We ran HSE06 on CsMg(BF4)3 (R-3) and found that its calculated least direct gap is 9.83 eV.

We ran r²SCAN+U+rVV10 on NiF4 (No. 12) and found that its density is 4.12 g/cm³ and its states at Fermi level is 0.287 per eV per atom.

When Pa2AsS (No. 166) is calculated with r2SCAN, the volume is 22 Å³/atom.

We ran r2SCAN on Co2GaAl (P-6m2) and found that its largest atomic moment is 1.52 μB, its magnetisation is 0.00 T, its size of the spin polarisation at Fermi level is 0.00 % and its lead of parallel spins over the best other order is -27.9 meV per magnetic atom.

We ran r2SCAN on AlGe5 (No. 63) and found that its net magnetic moment is 0.0 μB/atom.

We ran r2SCAN on Nb3N2 (Immm) and found that its formation energy is -1.1 eV/atom.

When CaCrSb (Pnma) is calculated with r²SCAN+rVV10, the formation energy is -0.7 eV/atom.

When SrInAlO4 (No. 62) is calculated with r²SCAN+rVV10, the density is 4.83 g/cm³ and the cohesive energy is 5.60 eV/atom.

We ran r²SCAN+rVV10 on MgMn4Te5 (No. 139) and found that its largest atomic moment is 4.11 μB, its magnetisation is 0.00 T and its lead of parallel spins over the best other order is -411 meV per magnetic atom.

We ran r2SCAN on CsPO3 (No. 14) and found that its net magnetic moment is 0.0 μB/atom.

When Bi2O3 (C2/c) is calculated with DD-r²SCANH with spin-orbit coupling, the calculated band gap is 2.5 eV. Experiment gives Bi2O3 (phase not stated) a band gap of 2.8 eV (n-type electrode).

When NbV2O3 (No. 123) is calculated with r2SCAN, the shear modulus is 134 GPa and the Young's modulus is 336 GPa.

We ran r²SCAN+DMFT at 600 K with a fixed double counting, paramagnetic on TiFeAl (No. 107) and found that its paramagnet's gap by DMFT is 0.0 eV, its mass enhancement by DMFT is 1.50, its electronic heat capacity coefficient γ by DMFT, per formula unit is 22.4 mJ/(mol K²), its largest instantaneous local moment along one axis by DMFT is 1.72 μB and its paramagnet's largest lasting local moment along one axis by DMFT is 0.50 μB.

When MnRhO2(SeO3) (P212121) is calculated with r²SCAN+U+rVV10, the formation energy is -1.3 eV/atom.

When MnHf2TaN5 (No. 36) is calculated with r2SCAN, the calculated band gap is 1.1 eV.

When LiLuScTaO6 (No. 6) is calculated with G0W0 with the Bethe-Salpeter equation (from r²SCAN), the calculated optical gap by G0W0 and the Bethe-Salpeter equation is 5.69 eV, the energy of the lowest direct exciton by G0W0 and the Bethe-Salpeter equation is 5.69 eV and the calculated binding energy of the exciton that the optical gap counts is 0.65 eV.

When half-Heusler LuPtSb (F-43m) is calculated with r²SCAN+rVV10, the net magnetic moment is 0.0 μB/atom.

We ran r²SCAN+rVV10 on LaYNi2Te5 (No. 11) and found that its volume is 26 Å³/atom.

When Sc4V4SnGe3 (Amm2) is calculated with r2SCAN, the volume is 18 Å³/atom.

When MgSiF6 (No. 148) is calculated with r2SCAN, the shear modulus is 45 GPa and the Young's modulus is 92 GPa.

When willemite-II Si3N4 is calculated with r2SCAN, the net magnetic moment is 0.0 μB/atom.

We ran r2SCAN on CaTiN2 (No. 141) and found that its volume is 12 Å³/atom. As measured, CaTiN2 (Pmmn) has a volume of 13.41 Å³/atom (293 K, diffraction).

When a (01-1) slab of ordered Sb2Se0.75S2.25 (No. 2) is calculated with r²SCAN+rVV10, the surface energy is 0.3 J/m2.

We ran r2SCAN on half-Heusler MnNiAs and found that its volume is 15 Å³/atom.

When FeAlSb (P3m1) is calculated with r²SCAN+rVV10, the volume is 22 Å³/atom.

We ran r2SCAN on Zr3I4Br2 (No. 157) and found that its density is 5.23 g/cm³, its energy above competing phases is 79 meV/atom and its cohesive energy is 3.87 eV/atom.

When WSb2F (No. 1) is calculated with r²SCAN+rVV10, the density is 8.22 g/cm³, the energy above competing phases is 61 meV/atom, the cohesive energy is 4.51 eV/atom and the states at Fermi level is 0.28 per eV per atom.

When a (100) slab of ordered Hf0.5Zr0.5O2 (No. 115) is calculated with r2SCAN, the surface energy is 1.5 J/m2.

When Rh2FePb (No. 225) is calculated with a learned potential, on a structure that the potential relaxed and DFT didn't, the volume by a learned potential, on a structure that it relaxed and DFT didn't is 15.41 Å³ per atom, the formation energy by a learned potential, on a structure that it relaxed and DFT didn't is -0.017 eV per atom and the energy above rivals by a learned potential, on a structure that it relaxed and DFT didn't is 102 meV per atom.

When CoCu2GeAs3 (No. 2) is calculated with r²SCAN+rVV10, the volume is 16 Å³/atom.

When Cs5K19Te12 (No. 189) is calculated with HSEsol, the formation energy is -1.1 eV/atom.

When TiCo2Be (No. 225) is calculated with r2SCAN, the formation energy is -0.3 eV/atom.